HSE06 gives Ga2Al3PSb4 (space group R3m) (+4.5% shear strain between [0001] and [11-20]) a calculated minimum direct band gap of 0.627 eV, an energy relative to the unstrained structure of 5.551 meV/atom and a σ_shear of 1.448 GPa.
HSE06 predicts that SiC (space group P3m1) (+1.5% biaxial strain in the (11-20) plane) has a calculated minimum direct band gap of 3.763 eV, an energy relative to the unstrained structure of 8.311 meV/atom and a mean in-plane normal stress in the tension-positive convention of 8.446 GPa. In the lab, unstrained SiC (cubic, F-43m) shows a smallest direct gap of 6.0 eV (300 K).
HISS predicts that Sr₃SSe₂ (space group P3̄m1) (+1% strain along [11̄00], no Poisson relaxation) has a calculated minimum direct band gap of 4.112 eV, an energy relative to the unstrained structure of 0.799 meV/atom and a σ_uniaxial (tensile > 0) of 0.860 GPa.
HSE06 gives ordered In₀.₅Al₀.₅P₀.₇₅As₀.₂₅ (space group Pmm2) a calculated minimum direct band gap of 1.888 eV.
WC gives PbCa₃F₈ (space group Pm3̄m) (ε_biax = -0.8% in the (001) plane) a calculated minimum direct band gap of 5.560 eV.
MS2 gives hexagonal WSi₂ (space group P6₂22) (remark: doubtful: the gap is so narrow that the bands may be crossed or inverted) a calculated minimum direct band gap of 0.708 eV.
HISS gives CaGeO₃ perovskite (space group Pnma) ([001] axis strained uniaxially by +0.5%) a calculated minimum direct band gap of 4.867 eV.
PBE0 gives Ca₂SbBr (space group R3̄m) (at the lattice parameters of Sr₂SbBr) a calculated minimum direct band gap of 2.382 eV.
LDA gives Al₂AgNaS₂Te₂ (space group C2) a calculated minimum direct band gap of 1.663 eV.
DD-PBE0 predicts that PSF₃ (space group Pmn2₁) (at 1 GPa) has a calculated minimum direct band gap of 8.709 eV.
HSE06 gives tetragonal HfO₂ a calculated minimum direct band gap of 6.451 eV. As measured, HfO2 (monoclinic, P21/c) has a smallest direct gap of 5.61 eV (powder, 300 K, diffuse reflectance).
LC-ωPBE predicts that Sn6STe5 (space group P-3m1) (at 1 GPa) has a calculated minimum direct band gap of 3.606 eV.
M06-SX gives chalcopyrite SnZnN₂ (ε_biax = -0.5% in the (001) plane) a calculated minimum direct band gap of 1.605 eV, an energy relative to the unstrained structure of 0.535 meV/atom and a mean in-plane normal stress in the tension-positive convention of -0.849 GPa.
GW (G₀W₀@HSE06) gives orthorhombic SnCd₂O₄ ([001] axis strained uniaxially by +2.25%) a calculated minimum direct band gap of 2.178 eV.
r2SCANh predicts that rhombohedral TiBaO₃ has a calculated minimum direct band gap of 4.106 eV. In experiments on TiBaO3 (P4mm), the smallest direct gap is 3.05 eV (298 K, optical absorption).
HSE06 gives PbMgP₂ (space group I4̄2d) a calculated minimum direct band gap of 1.101 eV and a hole effective mass (harmonic mean over directions) of 0.252 m_e.
r2SCAN0 predicts that InAgMg₂Se₄ (space group I4̄2m) (at 1 GPa) has a calculated minimum direct band gap of 3.173 eV.
LDA gives naquite (FeSi) (ε_biax = +1% in the (001) plane) (remark: doubtful: the gap is so narrow that the bands may be crossed or inverted) a calculated minimum direct band gap of 0.138 eV. When unstrained FeSi (P213) is measured, the smallest direct gap is 0.08 eV (single crystal, 4.2 K, infrared reflectivity and THz spectroscopy).
HSE06 gives CuBr3 (space group R-3m) a calculated minimum direct band gap of 0.894 eV.
HSE06+D3(BJ) gives ZrS₂ (space group R3̄m) (ε_biax = -0.5% in the (0001) plane) a calculated minimum direct band gap of 2.211 eV, an energy relative to the unstrained structure of 0.601 meV/atom and a mean in-plane normal stress in the tension-positive convention of -0.903 GPa.
HSE06 gives In₂AgCuSe₂Te₂ (space group P1) (under +2.25% shear between [010] and [100]) a calculated minimum direct band gap of 0.895 eV, an energy relative to the unstrained structure of 1.184 meV/atom and a σ_shear of 0.576 GPa.
HSE06+D3(BJ) predicts that GeS2 (space group P21/c) has a calculated minimum direct band gap of 3.589 eV.
PBEsol+U predicts that LaLi₃As₂ (space group P3̄m1) has a calculated minimum direct band gap of 0.772 eV.
HSEsol+SOC predicts that Cs2GeP2 (space group Ibam) (-1.2% biaxial strain in the (100) plane) has a calculated minimum direct band gap of 2.365 eV, an energy relative to the unstrained structure of 1.789 meV/atom and a mean in-plane normal stress in the tension-positive convention of -0.729 GPa.
PBEsol0 predicts that LiAgNaSb (space group P6₃mc) (ε_biax = -0.5% in the (0001) plane) has a calculated minimum direct band gap of 1.007 eV, an energy relative to the unstrained structure of 0.482 meV/atom and a mean in-plane normal stress in the tension-positive convention of -0.478 GPa.
HSE06 predicts that Li₃FrS₂ (space group P3̄m1) has a calculated minimum direct band gap of 3.723 eV.
LDA predicts that InPtTiLi (space group F4̄3m) has a calculated minimum direct band gap of 1.433 eV.
GW (G₀W₀@r2SCAN) gives ZnCd3S4 (space group I-42m) a calculated minimum direct band gap of 2.470 eV.
HSE06 predicts that ZnS (space group R3m) (ε_biax = +1.5% in the (0001) plane) has a calculated minimum direct band gap of 3.173 eV, an energy relative to the unstrained structure of 4.223 meV/atom and a mean in-plane normal stress in the tension-positive convention of 2.215 GPa. In experiments on unstrained ZnS (sphalerite, F-43m), the band gap is 3.6 eV (at Γ).
revTPSS predicts that ordered Sc₀.₄In₀.₄Al₀.₂N (space group R3̄m) has a calculated minimum direct band gap of 1.846 eV.
HSE06 gives CdNa₂SiSe₂Te₂ (space group C2) (at the lattice parameters of Ag₂CdSiSe₂Te₂) a calculated minimum direct band gap of 1.974 eV.
HSE06 gives In₂ScYN₄ (space group C2/m) (ε_biax = -1.2% in the (001) plane) a calculated minimum direct band gap of 3.148 eV.